formula	space group	case	method	average volume per atom [Å³ per atom]	observed
Ni3O4	Cmmm	(001) biaxial strain, ε = +3%	r2SCAN meta-GGA	10	-
FeNiAl2	P4/mmm	-	SevenNet-0 (machine-learned potential)	12	-
ordered Pt2Ge0.5Si0.5	P4/mmm	-	PET-OMat-S (machine-learned potential)	16	-
WCo2Zn	P4/mmm	-	DFT-LDA	12	-
Al6Si5	R-3c	-	PET-OMat-S (machine-learned potential)	19	-
RaSrCaFeSe6	F-43m	-	r2SCAN+rVV10	27	-
CrH3	Pm-3m	-	r2SCAN-L	5	-
Mn2CoGe	P4/mmm	-	MACE-MPA-0 (machine-learned potential)	12	-
ZrSnPt2Se8	P1	(001) biaxial strain, ε = +1%	rev-vdW-DF2	24	-
CaO6I2	C2/c	-	DFT (PBEsol)	15	CaO6I2 (P21/c): volume = 15.66 Å³/atom (diffraction)
SbCl3	P-31m	-	r2SCAN+rVV10	29	-
Cs2LiNF6	Fm-3m	-	r2SCANh	15	-
TaWGe	P-62m	-	PET-OMat-S (machine-learned potential)	16	-
CoNi	Pm-3m	-	EAM (force field)	11	-
Cu3I2ClBr6	C2/m	-	r2SCAN meta-GGA	28	-
YAu4Ga	Cmmm	-	rMS-RPBEl	19	-
Sr2SnO4	Fddd	-	r2SCAN meta-GGA	18	-
MgSc2GeO6	P-6m2	-	optPBE-vdW	11	-
PtN2	Pa-3	-	DFT-LDA	9	-
HfNbCS	P3m1	-	MACE-MPA-0 (machine-learned potential)	14	-
CuO	Cmce	-0.5% uniaxial deformation along [100]	DFT (PBEsol)	10	unstrained CuO (C2/c): volume = 10.13 Å³/atom (diffraction)
RbAu2PSe4	I222	(001) biaxial strain, ε = +1.5%	DFT (PBEsol)	28	-
V2AlC MAX phase	-	-	r2SCAN meta-GGA	12	-
InGa5Te3Se3	Cm	1 GPa	PET-OMat-S+D3(BJ) (machine-learned potential)	27	-